zinc-blende AlAs [F-43m, No. 216], (111) in-plane biaxial strain of +1% by GGA-PBEsol -> atomic volume 23 Å³/atom; vs expt.: unstrained AlAs (F-43m): volume = 22.67 Å³/atom (diffraction)